Computed values

ordered In0.25Al0.75N (space group No. 6), +4.5% biaxial strain parallel to (001) / GGA-PBEsol / effective mass of electrons: 0.20 m₀
Mg4Ge2SnSiN8 (space group P1) / GGA-PBE / cell volume per atom: 12.3 Å3/atom
VTaO5 (space group No. 10), P = 15 GPa / HSE / calculated band gap: 1.68 eV
TaGa (space group No. 65), -3% uniaxial deformation along [010] / GGA-PBE / calculated band gap: 0.00 eV
SiCO4 (space group P63mc) / GGA-PBE (remark: doubtful) / hole effective mass mh* harmonically averaged over directions: 1.341 m₀
CaC2-type strontium carbide, +3% uniaxial deformation along [110] / PBEsol+D4 / cell volume per atom: 18.6 Å3/atom [lab value: unstrained SrC2 (I4/mmm): volume = 19.09 Å³/atom (diffraction)]
ordered AlP0.5As0.5 (space group No. 115) / r²SCAN / calculated band gap: 1.59 eV
AlGaInP3 (space group No. 156), -2% biaxial strain parallel to (0001) / HSE06@PBE / calculated band gap: 1.79 eV
CuAg2Co (space group No. 160) / PET-OMat-S (machine-learned potential) / C44: 28.39 GPa / Poisson's ratio (Hill): 0.359 / polycrystalline longitudinal sound velocity: 4.157 km s⁻¹ / polycrystalline transverse sound velocity: 1.949 km s⁻¹ / θD from the mean sound velocity: 266.5 K
VTaLi2O6 (space group No. 146), +2% uniaxial deformation along [0001] / MACE-MPA-0 (machine-learned potential) / cell volume per atom: 10.5 Å3/atom
VBiN2F2 (space group No. 65), sheared by +4.5% between the [001] and [100] axes / DFT-LDA / total magnetic moment per atom: 0.16 μ_B/atom
tin monoxide (space group No. 64) / rev-vdW-DF2 / calculated band gap: 1.33 eV [lab value: SnO (P4/nmm): band gap = 0.7 eV (indirect, approximate)]
CuRhCo6Ta4 (space group No. 8), P = 1.5 GPa / GGA-PBEsol / largest Ta–ligand distance in the first coordination shell: 2.952 Å / relative change in volume ΔV/V0: -0.575 %
Ga3InP2As2 (space group No. 25) / PBE+D3(BJ) / calculated minimum direct band gap: 0.692 eV
HfSi2O6 (space group C2) / GGA-PBE / shortest Si–neighbor distance in the first coordination shell: 1.628 Å / largest Si–ligand distance in the first coordination shell: 1.640 Å
Zn2InAl3O8 (space group Cm) / MACE-MPA-0 (machine-learned potential) (remark: without LO-TO splitting) / highest phonon wavenumber at q = 0 (without LO–TO splitting): 669 1/cm